DFT results

WC gives tetragonal Ag2Au2La (I4/mmm, no. 139) a calculated band gap of 0.00 eV.
WC gives Al substituting for Fe in Ta4FeCu (P4/mcc) (1 in 4) a N(E) within ~0.4 eV of EF of 0.993 states/eV per atom.
r²SCAN+SOC predicts that SnSi5CGe5 (Pmm2) has a N(E) within ~0.4 eV of EF of 0.103 states/eV per atom.
r2SCAN gives neutral V_Ga (site 3 of 3) in monoclinic AlGa3N3P (Pm, no. 6) (32-atom cell) a net spin magnetization integrated over the cell of 1 μ_B and a highest spin moment of any atom of 0.280 μ_B.
PBEsol gives Sn substituting for In (site 4 of 5) in In5Ga2PSb6 (R3m) (6.67% Sn) a unit cell dimension a of 4.485 Å, a c-axis lattice parameter of 76.40 Å, a ⟨dNN⟩ (dopant site, 4-fold coordination) of 2.744 Å and a per-atom volume change ΔV/V0 of 0.600 %.
PBEsol gives cubic Ir3V (Pm-3m, no. 221) a cell volume per atom of 13.7 A^3/atom. Measurements on it find a volume of 13.85 Å³/atom (diffraction).
TM predicts that cubic Co5Nb (F-43m, no. 216) has a N(E) within ~0.4 eV of EF of 1.327 states/eV per atom, a spin polarization P close to the Fermi level of -61.40 % and a highest spin moment of any atom of 1.613 μ_B.
optB88-vdW predicts that a sheet of HfZrS2Se2 (C2/m) (2 layers) has a calculated band gap of 0.79 eV.
r²SCAN+rVV10 gives a 2D sheet of trigonal I6Mg2Mn (P-31m, no. 162) (1 layer) a highest spin moment of any atom of 4.633 μ_B.
OFR2 gives monoclinic In3Pd6Sn5 (Cm, no. 8) a N(E) within ~0.4 eV of EF of 0.373 states/eV per atom.
r2SCAN predicts that triclinic As2CaP4Sr (P1, no. 1) has an E_form of -0.70 eV atom⁻¹.
HSE06 predicts that monoclinic AsCd2Pb4Sn2Te7 (Cm, no. 8) (far pair) has a calculated gap between the highest occupied and lowest unoccupied levels of 0.000 eV.
r2SCAN gives Hf_Bi in cubic Ba2BiO6Sc (Fm-3m, no. 225) (1 in 4) (remark: doubtful) a substitutional energy of -6.66 eV.
PBEsol gives Tl substituting for Al in YAg8Al4 (C2/m) (1 in 8) a unit cell dimension a of 10.69 Å, a length of lattice vector b of 9.224 Å, a c-axis lattice parameter of 5.353 Å, a ⟨dNN⟩ (dopant site, 10-fold coordination) of 2.825 Å and a per-atom volume change ΔV/V0 of 2.372 %.
rVV10 predicts that a 2D sheet of monoclinic HfPtSe6Zr (Cm, no. 8) (1 layer) has a valence band maximum below the vacuum level of 5.51 eV.
HSE06 gives a sheet of In2SiS3 (P-1) (1 layer) a calculated band gap of 3.01 eV.
r²SCAN+SOC predicts that hexagonal Al3Au2Hf3Ir (P-62m, no. 189) has a calculated band gap of 0.00 eV.
r2SCAN predicts that neutral V_S (site 2 of 3) in monoclinic ordered PbS0.5Se0.5 (Pm, no. 6) (24-atom cell, from the pure elements) has a defect formation energy of 2.40 eV.
r²SCAN+D3(BJ) predicts that orthorhombic AlInS3 (Cmc21, no. 36) has a calculated band gap of 2.53 eV.
r²SCAN+rVV10 predicts that trigonal BiGa3Sb2Se6Te3 (P31m, no. 157) has a calculated band gap of 0.00 eV.
rev-vdW-DF2 gives vanadium on the Ti site in L12 Pd3Ti (Pm-3m, no. 221) (1 in 8) a spin polarization P close to the Fermi level of 27.60 % and a highest spin moment of any atom of 1.717 μ_B.
SCAN+rVV10 predicts that a (1 1 1) slab of cubic Rh3Sn (Pm-3m, no. 221) (6.8 Å film) has a calculated band gap of 0.00 eV.
OFR2 predicts that Li_Zn in orthorhombic LaPt4Zn (Cmmm, no. 65) (1 in 6) has a N(E) within ~0.4 eV of EF of 0.433 states/eV per atom.
vdW-DF-cx predicts that Ta_Zr in cubic CrNi4Zr (F-43m, no. 216) (1 in 4) (remark: not the ground state) has a N(E) within ~0.4 eV of EF of 1.024 states/eV per atom, a spin polarization P close to the Fermi level of 8.65 %, a net spin magnetization integrated over the cell of 17.68 μ_B and a highest spin moment of any atom of 3.089 μ_B.
rev-vdW-DF2 gives Y_La in orthorhombic InLaOSe2 (Aem2, no. 39) (1 in 8) a calculated largest Eg near the Fermi energy of 0.973 eV and a calculated gap between the highest occupied and lowest unoccupied levels of 0.973 eV.
r2SCAN gives the (110) surface of Au4Ag3Al (P4/mmm) (8.4 Å film) a mean distance to the closest neighbouring atom of 2.762 Å, a film thickness measured between the outermost atomic centers of 6.974 Å and a minimum nearest-neighbour distance of 2.612 Å.
r²SCAN+rVV10 gives neutral Pd_Fe in orthorhombic FePd4Ti (Cmmm, no. 65) (36-atom cell) (remark: doubtful) a N(E) within ~0.4 eV of EF of 0.604 states/eV per atom, a spin polarization P close to the Fermi level of -36.17 %, a net spin magnetization integrated over the cell of 15.57 μ_B and a highest spin moment of any atom of 3.191 μ_B.
r2SCAN predicts that neutral V_Ti in tetragonal Ni9Sb2Ti (P4/mmm, no. 123) (48-atom cell) has an average outward displacement of the defect's nearest neighbors of -0.039 Å and a max. displacement of host atoms of 0.078 Å.
PBEsol predicts that monoclinic AlAsB3PSb2 (Pm, no. 6) (remark: doubtful: the cell and its end members may not have kept one structure) has an excess enthalpy over a mechanical mixture of Pm AlB3PAs3 and Pm AlB3PSb3 of -41.40 meV/atom.
PBEsol gives rhombohedral Pb4S2Se3Sn (R-3m, no. 166) (remark: without LO-TO splitting) a maximum zone-center phonon frequency (no LO-TO splitting) of 221 cm⁻¹.
r²SCAN+D3(BJ)-ATM gives tetragonal Ge3Pt4SiY2 (P-4m2, no. 115) a N(E) within ~0.4 eV of EF of 0.443 states/eV per atom.
optB88-vdW predicts that neutral Sc_Y in monoclinic InN6Sc3Y2 (P2/m, no. 10) (24-atom cell, from the pure elements) (remark: doubtful: it includes the strain energy of another functional's geometry) has a defect formation energy of -0.44 eV.